Compound	Symmetry	System	Theory	Theoretical Eg^dir [eV]	lab value
LiCuS (11-20)	P63/mmc	film thickness 9.7 Å	DFT (PBE)	2.312	-
MgZrO3 (11-20)	R3c	film thickness 8.0 Å	HSE06@PBE	5.335	-
SnSSe	P3m1	sheet, 4 monolayers	HSE06@PBE	1.683	-
Pb3CdTe4	C2/m	-	DFT (PBEsol)	0.979	-
NaSrAs	P-62m	-	PW91	0.962	-
TiSnS4 (110)	Imma	film thickness 5.1 Å	HSE06 hybrid DFT	1.778	-
SnGe3Te4	Cm	(010) surface, 10.6 Å film	HSE06 hybrid DFT	0.852	-
CaMg2Sb2	P-3m1	(10-11) surface, 7.1 Å film	HSE06 hybrid DFT	1.746	-
GaInO3	R-3	-	PBE0@PBE	4.231	GaInO3 (β-Ga2O3 type, C2/m): band gap 3.3 eV (approximate)
Al2AsP (11-20)	P3m1	film thickness 9.9 Å	DFT-LDA	1.834	-
MgCdSe2 (11-20)	R3m	film thickness 8.6 Å	DFT (PBE)	1.949	-
Cd2PCl	-	(11-20) film, about 9 Å thick, orientation given in the ordered crystal's axes, with bismuth in place of the outermost phosphorus	DFT (PBEsol)	0.664	-
CaAlAs (11-20)	P3m1	film thickness 7.9 Å	DFT-LDA	0.568	-
Al3As2Bi (100)	I-4m2	film thickness 10.4 Å	HSE06@PBE	1.361	-
Sn2SSe3	Pc	sheet, 2 monolayers	optB88-vdW	0.965	-
orthorhombic GeS	Pnma	sheet, 2 monolayers	r2SCAN meta-GGA	1.720	bulk GeS (Pnma): smallest direct gap 1.59 eV (single crystal, 295 K, photoreflectance)